{"compound": "CrSCl", "space_group": "Pmmn", "system": "+1% biaxial strain in the (001) plane", "method": "LDA", "largest single-site spin moment (m_max) [μ_B]": 2.723, "MCA energy (positive for easy-axis anisotropy) [meV per atom]": -0.007, "Ku [MJ/m³]": -0.058, "orbital magnetic moment of the most magnetic element [μ_B]": -0.031}
{"compound": "Sc2RhCoGa4", "space_group": "Amm2", "method": "GGA-PBEsol", "calculated band gap Eg [eV]": 0.00}
{"compound": "InBiSb2S3Te3", "space_group": "Pm", "method": "r²SCAN+D3(BJ)", "volume per atom [A^3/atom]": 28.8}
{"compound": "TiAg8", "space_group": "I4/mmm", "method": "HSE", "remark": "doubtful: the cell isn't fully relaxed", "electronic density of states near the Fermi level (within about 0.2 eV) [states/eV per atom]": 0.462, "DOS spin polarization near EF [%]": 33.53, "largest single-site spin moment (m_max) [μ_B]": 1.671}
{"compound": "S2As2O9", "space_group": "P21/c", "system": "at 1 GPa", "method": "HSE06+D3(BJ)", "remark": "doubtful", "harmonic mean of the directional hole effective masses [m0]": 2.030}
{"compound": "Ti3Mg", "space_group": "Pm-3m", "method": "BLYP", "remark": "without LO-TO splitting", "top zone-centre optical mode [cm-1]": 288}
{"compound": "ordered Ba0.75Ca0.25S", "space_group": "P4/mmm", "system": "at the lattice parameters of Ba3CaSe4", "method": "GGA-PBEsol", "GH [GPa]": 21.91, "Hill-averaged Young's modulus [GPa]": 52.36, "elastic tensor component C11 [GPa]": 57.94, "elastic tensor component C12 [GPa]": 16.72, "elastic tensor component C13 [GPa]": 12.55}
{"compound": "Nb7C2N5", "space_group": "Immm", "system": "+1% biaxial strain parallel to (010)", "method": "GGA-PBEsol", "calculated band gap Eg [eV]": 0.00}
{"compound": "BaAg2IrF8", "space_group": "P2/m", "method": "r²SCAN", "electronic density of states near the Fermi level (within about 0.4 eV) [states/eV per atom]": 0.405, "DOS spin polarization near EF [%]": -52.62, "largest single-site spin moment (m_max) [μ_B]": 0.599}
{"compound": "Sc2O3", "space_group": "R3m", "method": "rigid-ion Morse (force field)", "volume per atom [A^3/atom]": 12.7, "experimental value": "Sc2O3 (Ia-3): volume = 11.92 Å³/atom (diffraction)"}
{"compound": "Cd3STe2", "space_group": "Imm2", "system": "biaxially strained by -3% in the (001) plane, cell otherwise fixed", "method": "r²SCAN", "remark": "doubtful", "harmonic mean of the directional hole effective masses [m0]": 0.240, "strain energy [meV per atom]": 20.31}
{"compound": "Mo4IrRhCo2", "space_group": "P4/mmm", "method": "HSEsol", "elastic tensor component C33 [GPa]": 566.7, "elastic tensor component C44 [GPa]": 193.7, "isotropic Poisson ratio (VRH)": 0.283, "isotropic aggregate VP [km s⁻¹]": 6.577, "polycrystalline transverse sound velocity [km s⁻¹]": 3.616, "Debye temperature (elastic) [K]": 507.7}